DFT results

orthorhombic uranium digermanide (UGe$_{2}$) (space group Cmmm, No. 65), biaxial ε$_{∥}$ = +4.5%, (100) plane / HSEsol / net magnetic moment μ 0.6 μ_B/atom [experiment: unstrained UGe2 (orthorhombic, ferromagnetic, Cmmm): saturation moment per atom = 0.4667 μB]